Simulation summary

We ran r2SCAN meta-GGA on Rb2Ga2Sb2O7 in P-3m1, #164 and found that its rate of change of the band gap with pressure is -49.8 meV/GPa, its calculated derivative of the band gap with respect to ln V is 2.04 eV, its calculated volume deformation potential of the minimum direct band gap is 1.26 eV and its inverse volume compressibility is 40.9 GPa.

We ran r2SCAN+rVV10 on Sn3WO6 in C2/c, #15 and found that its rate of change of the band gap with pressure is -95.7 meV/GPa, its calculated derivative of the band gap with respect to ln V is 3.05 eV, its calculated volume deformation potential of the minimum direct band gap is 2.87 eV and its inverse volume compressibility is 31.9 GPa.

In the lab, AgCrSe2 (R3m) shows a bulk modulus of 57.8 GPa (roughly, at room temperature, from ultrasonic speeds of sound). When AgCrSe2 in R-3m, #166 is calculated with r2SCAN meta-GGA, the rate of change of the band gap with pressure is -19.7 meV/GPa, the calculated derivative of the band gap with respect to ln V is 1.49 eV, the calculated volume deformation potential of the minimum direct band gap is -0.28 eV, the volume dependence of the magnetic moment, ∂ln m/∂ln V is 0.43 and the inverse volume compressibility is 75.7 GPa.

We ran r2SCAN meta-GGA on Ag3PdF6 in P21/c and found that its rate of change of the band gap with pressure is -45.4 meV/GPa, its calculated derivative of the band gap with respect to ln V is 2.70 eV, its calculated volume deformation potential of the minimum direct band gap is 2.19 eV, its volume dependence of the magnetic moment, ∂ln m/∂ln V is -0.06 and its inverse volume compressibility is 59.5 GPa.